1. W2NbGe2Si4 (space group Fmm2): HSE12+SOC theoretical band gap 0.00 eV
2. fcc cobalt metal: PBEsol theoretical band gap 0.00 eV [experiment: band gap 0 eV (A1, metallic, no gap)]
3. Ti2V2C3 (titanium vanadium carbide) (space group R3m), +1% biaxial strain in the (0001) plane: rev-vdW-DF2 theoretical band gap 0.00 eV
4. L12 In3U: TM (remark: not the ground state) theoretical band gap 0.00 eV [experiment: band gap 0 eV (AuCu3 type, a metal, no gap)]
5. Al7As4Sb3 (space group R3), +2.4% uniaxial strain along [0001], other dimensions held: DD-RSH-CAM theoretical band gap 1.85 eV [experiment: Al7As4Sb3 (alloy, F-43m): band gap 1.64 eV (film, photocurrent spectrum)]
6. Ag7Zr6F31 (space group R-3), -0.5% uniaxial strain along [11-20]: HSE06 theoretical band gap 4.89 eV
7. ZnCu2GeTe4 (space group Ama2): r²SCAN theoretical band gap 0.00 eV
8. CaPd5 intermetallic (space group F-43m): HSE06 theoretical band gap 0.00 eV
9. ordered Zr0.25Ti0.75O2 (space group Pm), -1.2% uniaxial strain along [010]: r²SCAN theoretical band gap 3.04 eV
10. Sr2AlNbO6 (strontium aluminum niobate) (space group P4/mmm), +2% uniaxial strain along [001]: HSE06 theoretical band gap 1.92 eV
11. C7H5Br2NO2 (space group P-1): HSE06+D3(BJ) theoretical band gap 3.76 eV
12. Co3Ga2Ge2 (space group R-3m): SOGGA theoretical band gap 0.00 eV
13. As3N5 (space group C2/c), at 20 GPa: SCAN theoretical band gap 1.63 eV
14. Sb2Se2Te (space group R-3m): DD-RSH-CAM+SOC theoretical band gap 0.52 eV
15. Ir3P2 (iridium phosphide) (space group P-4m2): HSEsol+SOC theoretical band gap 0.00 eV
16. Hg2Mg2S3Se (space group R-3m), on the lattice of Mg2Sn2S3Se: PBEsol theoretical band gap 0.00 eV
17. Ba2KO6I (space group R-3), +0.8% uniaxial strain along [11-20]: PBEsol (remark: doubtful: the cells may differ in a second way, such as a distortion that only some of them made, so their differences needn't come from the stated change) theoretical band gap 2.72 eV
18. W5Si3 (pentatungsten trisilicide) (space group I4/mcm): HSE06 theoretical band gap 0.00 eV [experiment: band gap 0 eV (a metal, no gap)]
19. Ru7Al intermetallic (space group I4/mmm): HSE12 theoretical band gap 0.00 eV
20. C26H12Se8 (space group P-1), on the lattice of C26H12S8: HSE06+D3(BJ) theoretical band gap 1.69 eV
21. Al4GaP2As3 (space group R3m): HSE06 theoretical band gap 1.95 eV
22. Cu2ZnSnS4 (space group I-4), at 8 GPa: r²SCAN theoretical band gap 0.78 eV
23. Y4CSn2 (space group I4/mmm): HSE06 theoretical band gap 0.00 eV
24. In4AgCuAu2Te8 (space group Amm2): LDA theoretical band gap 0.00 eV